Simulation summary

formula  symmetry  system  theory  remark  highest Γ-point phonon frequency [cm-1]  measured
Cd3Ag2Cu7  P-4m2, No. 115  -  PET-OMat-S (machine-learned potential)  without LO-TO splitting  192  -
SnGe4Si  P3m1, No. 156  -  MACE-MPA-0 (machine-learned potential)  without LO-TO splitting  323  -
gallium(III) arsenide (GaAs)  -  -  GGA-PBE  without LO-TO splitting  252  highest zone-centre phonon = 269.1 cm⁻¹ (polycrystal, 295 K, micro-Raman)
PbHgSeTe  Pmm2  -  PBEsol+D3(BJ)  without LO-TO splitting  163  -
rock-salt ZrN  Fm-3m  -  GGA-PBE  without LO-TO splitting  475  -
RuCo2Ni  P-6m2, No. 187  -  PET-OMat-S (machine-learned potential)  without LO-TO splitting  272  -
In2S3  R-3c  +1.6% biaxial strain in the (0001) plane  BLYP  without LO-TO splitting  285  unstrained In2S3 (beta, I41/amd): highest zone-centre phonon = 368 cm⁻¹ (300 K, Raman)
bismuth(III) selenide (Bi2Se3)  -  two-dimensional structure  GGA-PBE  without LO-TO splitting  175  -
GeSi3  P-4m2, No. 115  -  PET-OMAD-S (machine-learned potential)  without LO-TO splitting  483  Si0.75Ge0.25 (diamond-type random alloy, Fd-3m): highest zone-centre phonon = 502 cm⁻¹ (film, 300 K, Raman scattering)
CuAu-type InGaP2  -  -  GGA-PBE  without LO-TO splitting  326  InGaP2 (alloy, F-43m): highest zone-centre phonon = 372 cm⁻¹ (infrared transmission)
cubic perovskite CaVO3  -  -  GGA-PBEsol  without LO-TO splitting  636  -
NbVSe5  Pmn2_1, No. 31  -  PET-OMAD-S (machine-learned potential)  doubtful: it relaxed to a cell whose proportions differ from the given one's by over 8%; without LO-TO splitting  327  -
Mg3S2Te  P3m1, No. 156  -  r2SCAN meta-GGA  without LO-TO splitting  377  -
HgZnTe2  R3m, No. 160  -  GGA-PBE  without LO-TO splitting  163  -
BaPI  Cc, No. 9  under biaxial strain of +0.8% in the (010) plane  PET-OMat-S (machine-learned potential)  without LO-TO splitting  173  -
GeSSe  P3m1, No. 156  -  optB88-vdW  without LO-TO splitting  329  -
In3GaP4  Amm2, No. 38  under +3.38% shear between [100] and [010]  MACE-MPA-0 (machine-learned potential)  without LO-TO splitting  333  -
niobium phosphide (NbP)  I4_1md, No. 109  under biaxial strain of -3% in the (110) plane  GGA-PBE  without LO-TO splitting  416  unstrained NbP (I41md): highest zone-centre phonon = 391 cm⁻¹ (single crystal, Raman at room temperature)
omega-niobium metal  P6/mmm, No. 191  -  GGA-PBEsol  without LO-TO splitting  198  -
MoMnP2  P-3m1  -  PET-OMat-S (machine-learned potential)  without LO-TO splitting  444  -
MoFe3Ge4  R3, No. 146  -  MACE-MPA-0 (machine-learned potential)  without LO-TO splitting  241  -
ErTlSe2  R-3m  -  GGA-PBEsol  without LO-TO splitting  150  -
LaLuAl2O6  I-42m, No. 121  at p = 1.5 GPa  GGA-PBE  without LO-TO splitting  744  -
aluminum nitride (AlN)  -  at p = 3 GPa  r2SCAN meta-GGA  without LO-TO splitting  750  AlN (F-43m): highest zone-centre phonon = 646 cm⁻¹ (film, infrared spectroscopic ellipsometry)
BaSrRuHfO6  F-43m, No. 216  -  MACE-MPA-0 (machine-learned potential)  without LO-TO splitting  755  -
Cd2ZnSeTe2  P3m1, No. 156  under biaxial strain of +1.5% in the (0001) plane  Stillinger-Weber (force field)  without LO-TO splitting  265  -
tungsten triselenide (WSe3)  Pm-3m, No. 221  -  r2SCAN meta-GGA  without LO-TO splitting  230  -
Mo3SnS8  Pmm2, No. 25  -  GFN1-xTB (tight binding)  doubtful: it relaxed to a cell whose proportions differ from the given one's by over 8%; without LO-TO splitting  395  -
CdAgPO4  Cmcm, No. 63  -  MACE-MPA-0+D3(BJ) (machine-learned potential)  without LO-TO splitting  1006  -
anti-Ruddlesden-Popper Sr4Sb2O  -  -  MACE-MPA-0 (machine-learned potential)  without LO-TO splitting  258  -
GaAlNP  R3m, No. 160  -  DFT-LDA  without LO-TO splitting  675  -
Sr2PdO3  Immm, No. 71  -  GGA-PBE  without LO-TO splitting  595  -